Simulation summary

When Sb2Se1.5Te1.5 (alloy) is measured, the optical gap is 0.09 eV (optical properties). Calculations on Sb4Se3Te3 in C2/m with HSE06@PBE yield a calculated band gap of 0.00 eV.
Calculations on Cu2In2STe3 in C2 with r²SCAN yield a calculated band gap of 0.30 eV.
With WC, we obtain for a (001) film of HfTiO4 (about 7 Å thick (on the ordered crystal's own axes)) a calculated band gap of 3.01 eV.
As measured, bulk NaNO2 (Imm2) has an optical gap of 3.14 eV (293.15 K, optical absorption edge). Calculations on the (010) facet of ferroelectric NaNO2 (11.0 Å film) with PBE yield a calculated band gap of 2.02 eV.
In the lab, In0.5Ga0.5N (alloy, wurtzite, P63mc) shows a band gap of 1.75 eV (film, 295 K, optical absorption). With HSE06, we obtain for GaInN2 in R-3m a calculated band gap of 1.73 eV.
When Al0.5Ga1.5O3 (alloy, monoclinic beta, C2/m) is measured, the band gap is 5.15 eV (film, XPS energy loss onset). Calculations on gallium aluminum oxide (Ga3AlO6) in R3 with r2SCANh yield a calculated band gap of 4.61 eV.
As measured, Mg0.5Zn0.5O (alloy) has a band gap of 4.5 eV (film, metastable solid solution). Calculations on magnesium zinc oxide (MgZnO2) in Pmc21 with HSE06@PBE yield a calculated band gap of 3.89 eV.
As measured, GaN (phase not stated) has a band gap of 3.4 eV (direct, approximate). Calculations on GaN in C2/m with PBEsol (remark: doubtful: it relaxed to a cell whose proportions differ from the given one's by over 8%) yield a calculated band gap of 0.77 eV.
Calculations on the (001) facet of intermetallic SrAg2Hg in Cmcm (11.3 Å film) with PBE yield a calculated band gap of 0.00 eV.
With PBE, we obtain for K2Sn2AsSb in P3m1 a calculated band gap of 0.25 eV.
When GaS (beta-GaS, hexagonal layered, P63/mmc) is measured, the band gap is 2.44 eV (few layers, 10.3 nm, spectroscopic imaging ellipsometry). With PBE0@PBE, we obtain for a sheet of beta-GaS in P63/mmc (2 layers) a calculated band gap of 3.50 eV.
With PBEsol, we obtain for the (110) facet of zirconium aluminum carbide (ZrAlC2) in P4/mmm (6.8 Å film) a calculated band gap of 0.00 eV.
With HSE06@PBE, we obtain for Ge2Se3S in P1 a calculated band gap of 2.57 eV.
Experimentally, bulk ZrTiO4 (alloy, Pbcn) has a band gap of 3.65 eV (diffuse reflectance at room temperature). Calculations on the (100) surface of ZrTiO4 in Pmma (7.8 Å film) with PBE yield a calculated band gap of 2.41 eV.
With LDA, we obtain for the (100) facet of orthorhombic NiGe in Pnma (8.0 Å film) a calculated band gap of 0.00 eV.
With PBEsol, we obtain for VPt3 in Pm-3m a calculated band gap of 0.00 eV.
With r2SCAN0, we obtain for cesium thallium oxide (CsTlO) in P-1 a calculated band gap of 3.16 eV.
Calculations on PtAsF in P3m1 with LDA yield a calculated band gap of 0.40 eV.
Calculations on Mo2S3Te in Cm with LDA yield a calculated band gap of 0.65 eV.
Calculations on the (100) facet of gallium aluminum phosphide (Ga2AlP3) in I-4m2 (3.9 Å film) with PBE yield a calculated band gap of 2.07 eV.
Calculations on the (11-20) surface of ScAlN2 in P3m1 (5.0 Å film) with HSE06 yield a calculated band gap of 2.69 eV.
With PBE, we obtain for the (100) facet of ytterbium bismuth antimonide (YbBiSb) in Amm2 (11.4 Å film) a calculated band gap of 0.00 eV.
With PBEsol, we obtain for the (110) facet of beta-LiPb in Pm-3m (22.7 Å film) a calculated band gap of 0.00 eV.
With PBE, we obtain for the (100) facet of intermetallic Ti2Co4AgAl in Cmmm (12.1 Å film) a calculated band gap of 0.00 eV.
Calculations on Be4Se3S in P-43m with GW (G0W0@PBEsol) yield a calculated band gap of 3.63 eV.
Calculations on MoAsF in R3m with r²SCAN yield a calculated band gap of 1.29 eV.
Measurements on GeO2 (P3221) find a band gap of 6.6 eV (hexagonal, quartz type). With r²SCAN, we obtain for hexagonal GeO2 a calculated band gap of 4.27 eV.
With AM05, we obtain for GeSiAs2O in Cc a calculated band gap of 0.78 eV.
With rev-vdW-DF2, we obtain for a sheet of tungsten molybdenum telluride (WMoTe4) in C2/m (2 layers) a calculated band gap of 0.99 eV.
As measured, ZnTe (P63mc) has a band gap of 2.3 eV (nanostructure, micro-photoluminescence of single nanowires at room temperature). Calculations on wurtzite ZnTe with PBEsol yield a calculated band gap of 1.27 eV.
Calculations on the (100) facet of intermetallic SrAl4 in I4/mmm (4.5 Å film) with RPBE yield a calculated band gap of 0.00 eV.
With HSE06@PBE, we obtain for Si3GeSn2 in Imm2 a calculated band gap of 0.75 eV.